Crystal  Space group  Case  Theory  Remark  Result  expt.
HfTiGe2  Pmma, orthorhombic  -  GGA-PBEsol  -  E_form -0.53 eV atom⁻¹  -
rock-salt TiN  Fm-3m  W substituting for Ti, 1 in 16  DFT-LDA  -  DOS near E_F (about ±0.4 eV) 0.423 states/eV per atom  -
SnGe  P-3m1, trigonal  -  GGA-PBE  -  DOS near E_F (about ±0.2 eV) 0.239 states/eV per atom  -
double perovskite Ba2CaOsO6  -  -  GGA-PBE  not the ground state  DOS near E_F (about ±0.4 eV) 0.403 states/eV per atom; spin polarization near the Fermi level 54.93 %; maximum spin magnetic moment on a single atom 1.091 Bohr magnetons  -
MoSeTe  R3m  sheet, 1 layer  PBE+rVV10L  doubtful: it includes the strain energy of another functional's geometry  E_form -0.37 eV atom⁻¹  -
K2PbO3  Cmcm, orthorhombic  -  DFT-LDA  doubtful: it includes the strain energy of another functional's geometry  E_form -1.50 eV atom⁻¹  -
InGaP2  Cm  neutral P interstitial, 36-atom cell  GGA-PBE  doubtful: the moment doesn't fit the electron count, so bands are partly filled on this k-mesh  net magnetic moment of the simulation cell (spin only) 0.749 Bohr magnetons; maximum spin magnetic moment on a single atom 0.121 Bohr magnetons  -
Ru  -  (0001) film, about 8 Å thick, with Ir for the outermost Ru  vdW-DF  -  DOS near E_F (about ±0.2 eV) 0.906 states/eV per atom  -
Ag2F  P-3m1, trigonal  -  DFT-LDA  -  E_form -0.77 eV atom⁻¹  formation enthalpy -210.9 kJ/mol (298 K)
1T-TiSe2  -  sulfur atom occupying a selenium lattice site, substitution level 1/18  r²SCAN+D3(BJ)  -  a 3.528 angstrom; lattice constant c 6.027 angstrom; mean dopant–neighbour distance over the 3 closest atoms 2.414 angstrom; relative change in mean atomic volume -0.638 %  -
Hf4NbC5 (110)  I4/mmm, tetragonal  d_slab = 4.6 Å  GGA-PBEsol  -  vacuum work function 3.21 eV  -
TiTaTe4  P-3m1, trigonal  manganese atom occupying a titanium lattice site, substitution level 1/4  rev-vdW-DF2  -  DOS near E_F (about ±0.4 eV) 0.592 states/eV per atom; spin polarization near the Fermi level -2.21 %; net magnetic moment of the simulation cell (spin only) 2.306 Bohr magnetons; maximum spin magnetic moment on a single atom 2.759 Bohr magnetons  -
YLuB4C4  P4/m  -  r²SCAN+rVV10  -  DOS near E_F (about ±0.4 eV) 0.159 states/eV per atom  -
NiAs-type SnCu (10-10)  P63/mmc, hexagonal  d_slab = 14.1 Å  r2SCAN meta-GGA  -  DOS near E_F (about ±0.2 eV) 0.391 states/eV per atom  -
GeSiO4  P21, monoclinic  neutral germanium antisite on the silicon site, 24-site supercell, all Δμ = 0 relative to the elemental phases  MACE-MPA-0 (machine-learned potential)  -  defect formation energy 3.64 eV  -
WMoS3Se  P3m1, trigonal  bismuth atom occupying a selenium lattice site (next to 3 W), doped with 16.7% bismuth  PBE+D3(BJ)  -  a 3.178 angstrom; lattice constant c 24.84 angstrom; mean dopant–neighbour distance over the 3 closest atoms 2.903 angstrom; relative change in mean atomic volume 1.161 %  -
MgSc  R-3m  neutral Mg vacancy, 32-atom cell, Sc-rich  GGA-PBE  doubtful: it includes the strain energy of another functional's geometry  defect formation energy 1.67 eV  -
SnMoS4  P-6m2, hexagonal  neutral native tin interstitial, 24-site supercell, all Δμ = 0 relative to the elemental phases  rev-vdW-DF2  -  defect formation energy 0.61 eV  -
Zr8C3N5  P1, triclinic  neutral nitrogen vacancy (site 5 of 5), 32-site supercell, all Δμ = 0 relative to the elemental phases  r2SCAN meta-GGA  doubtful: it includes the strain energy of another functional's geometry  defect formation energy 3.52 eV  -
Ti4Mo4C5  Cm, monoclinic  -  GGA-PBE  -  DOS near E_F (about ±0.4 eV) 0.526 states/eV per atom  -
Au3AsS3  R3c, rhombohedral  -  GGA-PBEsol  -  C33 51.08 GPa; C44 13.63 GPa; maximum zone-centre vibrational frequency of the computational cell 366.2 cm^-1; Poisson's ratio ν_H in the Hill approximation 0.357; polycrystalline longitudinal sound velocity 2.420 km/s; polycrystalline transverse sound velocity 1.142 km/s  -
Ni3Sn  P63/mmc  (0001) surface, 4.2 Å film  SevenNet-l3i5 (machine-learned potential)  -  surface energy 1.21 J/m2  -
PtTe  R-3m, rhombohedral  -  GGA-PBEsol  -  a 3.962 angstrom; lattice constant c 19.83 angstrom; ρ 11.93 g/cm3; average nearest-neighbor distance 2.597 angstrom; shortest interatomic contact 2.597 angstrom  a = 3.958, c = 19.819 Å (295 K, powder X-ray diffraction)
thortveitite (Sc2Si2O7)  C2/m  (110) surface, 5.0 Å film  AM05  -  ionisation energy 6.82 eV  -
beta-Si3N4  -  carbon atom occupying a nitrogen lattice site (site 2 of 2), substitution level 1/16  r2SCAN meta-GGA  -  a 7.623 angstrom; lattice constant c 2.923 angstrom; mean dopant–neighbour distance over the 3 closest atoms 1.802 angstrom; relative change in mean atomic volume 1.341 %  -
MgZnO2  Pmn21  (100) surface, 9.8 Å film  PW91  -  ionisation energy 5.70 eV  -
ZrTiAs2  P-6m2, hexagonal  silicon atom occupying an arsenic lattice site (next to 6 Zr), substitution level 1/16  GGA-PBEsol  -  DOS near E_F (about ±0.4 eV) 0.432 states/eV per atom  -
In3GaN2As2  Pm, monoclinic  -  GGA-PBE  -  volume per atom 20.2 A^3/atom  -
YSc2InN4  P4mm, tetragonal  -  GGA-PBEsol  -  a 3.269 angstrom; lattice constant c 9.286 angstrom  -
CsRbPtI6  F-43m, cubic  -  GGA-PBEsol  doubtful  hole effective mass (harmonic mean over directions) 0.741 m_e  -
TiTaSi2  P-6m2  -  PET-OMAD-S (machine-learned potential)  -  volume per atom 15.1 A^3/atom  -
Sn5SiGe6  P3m1, trigonal  antimony atom occupying a tin lattice site (site 4 of 5), doped with 20% antimony  GGA-PBEsol  -  a 4.313 angstrom; mean dopant–neighbour distance over the 4 closest atoms 2.707 angstrom; relative change in mean atomic volume 2.034 %  -